hcp Y by r²SCAN+rVV10 => spin moment of Y 0.41 μB
YFe3 (#166) by r²SCANh => spin moment of Y 0.65 μB, spin moment of Fe 2.93 μB; vs measured: ordered moment = 1.77 μB (polycrystal, for Fe, 2 K, mean over Fe sites)
C15 YFe2 (Fd-3m) by DFT (r2SCAN) => spin moment of Y 0.57 μB, spin moment of Fe 2.57 μB; vs measured: ordered moment = 1.77 μB (MgCu2 type, for Fe)